Calculated properties

1. orthorhombic Sc3BN (Imm2): r2SCAN average volume per atom 15.8 Å³ per atom
2. trigonal ZrScN2 (P-3m1): r2SCAN average volume per atom 11.7 Å³ per atom
3. Ba3ReN3 (P63/m): r2SCAN average volume per atom 23.9 Å³ per atom
4. tetragonal Ta4TiGe3 (I4/mcm): r2SCAN average volume per atom 16.3 Å³ per atom
5. cubic Rh3ScB (Pm-3m): r2SCAN average volume per atom 13.7 Å³ per atom [experimental value: volume 13.56 Å³/atom (diffraction)]
6. monoclinic VMnO4 (C2/m): r²SCAN+U average volume per atom 11.9 Å³ per atom
7. rhombohedral Mg9Sc4N3 (R-3m): r2SCAN average volume per atom 18.6 Å³ per atom
8. MgNiO3 (R-3): r²SCAN+U+rVV10 average volume per atom 9.2 Å³ per atom
9. Ca2Th3BAs3 (P63/mcm): r2SCAN average volume per atom 24.4 Å³ per atom
10. La3Mg2 (I4/mmm): r2SCAN average volume per atom 33.1 Å³ per atom
11. NbTcN (P4/mmm): r2SCAN average volume per atom 12.1 Å³ per atom
12. orthorhombic RuAlSbS2 (Pca21): r²SCAN+rVV10 average volume per atom 18.5 Å³ per atom